With PBEsol, we obtain for tetragonal ReAlGe in P4/nmm (in the ReAlSi lattice) a mean distance to the nearest neighbour of 2.572 Å and a mean distance from the Ge site to its 10 nearest neighbours of 2.623 Å.

Calculations on tetragonal Mg4SnGe in P4/mmm with PBEsol yield a density of 3.408 g/cm³, a mean distance to the nearest neighbour of 2.811 Å, a mean distance from Ge to its 8 nearest neighbours of 2.798 Å and a mean distance from Sn to its 8 nearest neighbours of 2.877 Å.

Calculations on orthorhombic WO3 in Pbcm with r2SCAN yield a volume of 14.0 Å³ per atom. Experimentally, WO3 (P21/c) has a volume of 13.24 Å³/atom (diffraction).

Calculations on YVO4 in P4/nbm with r2SCAN (remark: without LO-TO splitting) yield a top optical phonon of 817 cm⁻¹. Measurements on YVO4 (I41/amd) find a highest zone-centre phonon of 891 cm⁻¹ (powder, FT-Raman).

Calculations on fluorite-type FeSi2 ((001) plane strained biaxially by +1.2%) with LDA yield a density of states within about 0.2 eV of the Fermi level of 0.843 states/eV per atom, a mean Fermi velocity of 4.152 10⁵ m/s, an energy relative to the unstrained cell of 1.562 meV/atom and a mean in-plane stress, positive in tension of 1.873 GPa.

Calculations on cuprite Cu2O ([110] axis strained uniaxially by -3%) with r2SCAN yield a lowest optical phonon at the zone centre (negative if imaginary) of 68.38 cm⁻¹.

Calculations on cubic NaCaAs in F-43m with LDA yield a volume of 25.9 Å³ per atom.

With HSE06, we obtain for orthorhombic AgCuAl2 in Pmmm a density of states within about 0.2 eV of the Fermi level of 0.257 states/eV per atom and a mean Fermi velocity of 11.46 10⁵ m/s.

With PBEsol, we obtain for Co4NiPtGa6 in I4/mmm (at 10 GPa) a lowest optical phonon at the zone centre (negative if imaginary) of 76.85 cm⁻¹.

Calculations on cubic Pd2AuSn in Fm-3m with LDA+SOC yield a density of states within about 0.2 eV of the Fermi level of 0.435 states/eV per atom and a mean Fermi velocity of 8.513 10⁵ m/s.

Calculations on monoclinic K3RbGe2As4 in Cm ([100] axis strained uniaxially by -1%) with PBEsol yield an energy relative to the unstrained cell of 0.294 meV/atom and a uniaxial stress, positive in tension of -0.304 GPa.

With HSE06, we obtain for tetragonal Cu2CdGeSe4 in I-42m (in the Cu2CdSnSe4 lattice) a theoretical smallest direct gap of 0.700 eV. As measured, unstrained Cu2CdGeSe4 (I-42m) has a band gap of 1.29 eV (300 K).

Calculations on hexagonal MoN in P6_3/mmc with LDA (remark: without LO-TO splitting) yield a top optical phonon of 630 cm⁻¹.

With PBEsol, we obtain for Al3NPSb in P3m1 (on the lattice of Ga3NPSb) a Drude plasma energy (mean over directions) of 2.912 eV, a Drude plasma energy (in the basal plane) of 3.267 eV, a resistivity times mean free path, ρλ (mean over directions) of 34.03 10⁻¹⁶ Ω m² and a resistivity times mean free path, ρλ (in the basal plane) of 28.67 10⁻¹⁶ Ω m².

With GW (G0W0 from r2SCAN), we obtain for Sr3Ga3Ge2SbO14 in P321 (+3% biaxial strain in the (0001) plane, other dimensions held) a theoretical band gap of 5.22 eV.

Calculations on CuNiGe3O8 in Cm (-1.5% biaxial strain in the (100) plane) with vdW-DF-C09 yield a largest spin moment on one atom of 1.540 μB.